crystal, space group, system, experiment, functional, remark, volume [A^3/atom]
CaZn, Cmcm, -, -, hybrid DFT (HSE06), -, 27.2
Sc2NiIr, Cmmm, -, -, DFT (r2SCAN), -, 16.2
NiGe3Se2Te2, Cm, -, -, HISS, doubtful: it relaxed to a cell whose proportions differ from the given one's by over 8%, 25.0
CuSbSe, Pmn21, -, -, PET-OMat-S (machine-learned potential), -, 21.6
VAu, P4/mmm, -, -, HISS, -, 15.1
Ag3PS4, Pmn21, +1.5% biaxial strain in the (001) plane, unstrained Ag3PS4 (Pmn21): volume = 21.32 Å³/atom (diffraction), DFT (r2SCAN), -, 21.6
Sr2SnI6, C2/m, -, -, PET-OMat-S+D3(BJ) (machine-learned potential), -, 43.4
VMnZn, I4mm, -, -, SCAN+rVV10, -, 12.3
TiTaZn2, P4/mmm, -, -, MACE-MPA-0 (machine-learned potential), -, 15.9
VRuIr2O8, Immm, -, -, DFT (PBEsol), doubtful, 10.3
WRu3Co2, P-6m2, -, -, rMS-RPBEl, -, 13.1
Li2MgGeS4, I-4, -, -, DFT (PBEsol), -, 20.6